Computed values

* Ti3Co3Ge2Si (P3, trigonal): AM05 DOS within ~0.4 eV of E_F 0.743 states/eV per atom
* LiSbSe2 (Cm, monoclinic): GGA-PBEsol (remark: doubtful: the gap is so narrow that the bands may be crossed or inverted) calculated E_g 0.0 eV
* TiNbO4 (Cmmm, orthorhombic): GGA-PBE DOS within ~0.2 eV of E_F 0.557 states/eV per atom
* zirconium orthosilicate (P321, trigonal): rigid-ion Morse (force field) volume per atom 21 Å³/atom; vs expt.: ZrSiO4 (I41/amd): volume = 10.97 Å³/atom (diffraction)
* CoPd (C2/m, monoclinic): PET-OMat-S (machine-learned potential) volume per atom 13 Å³/atom
* Pt5SSe7Te2 (Cm, monoclinic): PBE+D3(BJ) DOS within ~0.4 eV of E_F 0.287 states/eV per atom
* KSr2AsI2 (P-6m2), (11-20) surface, 4.5 Å film: PET-MAD-S 1.6 (machine-learned potential) surface energy σ 0.3 J/m²
* Bi2O2Se (I4/mmm), (101) surface, 11.1 Å film: DFT-LDA calculated E_g 1.3 eV
* CuPt-ordered GaP0.5As0.5 (R3m, rhombohedral), substitutional Pb on the Ga site (next to 3 As and 1 P), 1 in 14: DFT-LDA calculated largest energy gap near the Fermi level 0.216 eV, calculated energy separation between the highest filled and lowest empty states 0.000 eV; vs expt.: undoped GaP0.5As0.5 (alloy, F-43m): band gap = 2.0 eV (300 K)
* Zn5S2Se2Te (Imm2, orthorhombic), (100) surface plane, 6.0 Å film: HSE03 calculated E_g 2.1 eV
* ordered ZnSe0.5S0.5 (P-4m2, tetragonal): PET-OMat-S+D3(BJ) (machine-learned potential) volume per atom 21 Å³/atom
* ordered GaAs0.2Sb0.8 (R3m, rhombohedral): PET-OMAD-S (machine-learned potential) ΔE_f -0.1 eV atom⁻¹
* PtSeTe (P3m1), sheet, 2 layers: PBE+D3(BJ) (remark: doubtful) DOS within ~0.2 eV of E_F 0.228 states/eV per atom
* AgCuAl (Imm2, orthorhombic): GGA-PBEsol lattice parameter a 3.077 Å, length of lattice vector b 3.170 Å, c-axis length 8.689 Å, ρ 7.774 g/cm^3, mean NN distance 2.590 Å, shortest interatomic distance 2.538 Å
* HfTaTe4 (P2/m, monoclinic), 2D slab, 1 layer: optB88-vdW work function 4.7 eV
* Ni2MgSn (Fm-3m), (110) surface, 12.9 Å film: r²SCAN DOS within ~0.2 eV of E_F 0.487 states/eV per atom